First-principles data

ZnGeN2 [R-3m], +0.5% biaxial strain in the (0001) plane by PBEsol on HSE06 bands + spin-orbit coupling → electron mobility at 300 K (mean over directions) 205.8 cm²/(V s), electron mobility at 300 K (in the strained plane, on average) 221.4 cm²/(V s), electron mobility at 300 K (normal to the strained plane) 174.8 cm²/(V s), hole mobility at 300 K (mean over directions) 63.87 cm²/(V s), hole mobility at 300 K (in the strained plane, on average) 51.42 cm²/(V s), hole mobility at 300 K (normal to the strained plane) 88.78 cm²/(V s); vs observed: ZnGeN2 (alloy, P63mc): electron mobility 17 cm²/(V s) (film, 295 K, Hall mobility, Hall effect)